Computed values

## 4H-ZnS (P63mc), -0.8% biaxial strain in the (10-10) plane
DFT-PBEsol results
cell volume per atom: 19.0 Å^3/atom
expt.: unstrained ZnS (4-layer polytype, P63mc): volume 19.81 Å³/atom (diffraction)